{"formula": "BiAlO3", "sg": "R3m", "xc": "PBEsol", "average volume per atom [A^3/atom]": 11.2}
{"formula": "Ag3Hg3Sn2", "sg": "Pmm2", "xc": "PET-OMAD-S (machine-learned potential)", "average volume per atom [A^3/atom]": 21.0}
{"formula": "Hf2Zr2Ti3N7", "sg": "R3m", "case": "+1.5% (0001) biaxial strain", "xc": "PET-OMAD-S (machine-learned potential)", "average volume per atom [A^3/atom]": 10.8}
{"formula": "tetragonal BaTiO3", "case": "+1% (100) biaxial strain", "xc": "MACE-MPA-0 (machine-learned potential)", "average volume per atom [A^3/atom]": 13.6, "lab value": "unstrained BaTiO3 (P4mm): volume 12.81 Å³/atom (298 K, diffraction)"}
{"formula": "Nb4AsP3", "sg": "Cm", "case": "+3% biaxial strain in the (001) plane", "xc": "LDA", "average volume per atom [A^3/atom]": 16.2}
{"formula": "MgCd2ZnTe4", "sg": "P3m1", "xc": "r2SCAN", "average volume per atom [A^3/atom]": 33.2}
{"formula": "HfTiO4", "sg": "I-4m2", "case": "+2% (001) biaxial strain", "xc": "PET-OMat-S (machine-learned potential)", "average volume per atom [A^3/atom]": 13.1}
{"formula": "Ge2SiN4", "sg": "Imma", "case": "-1% (001) biaxial strain", "xc": "SevenNet-0+D3(BJ) (machine-learned potential)", "average volume per atom [A^3/atom]": 9.4}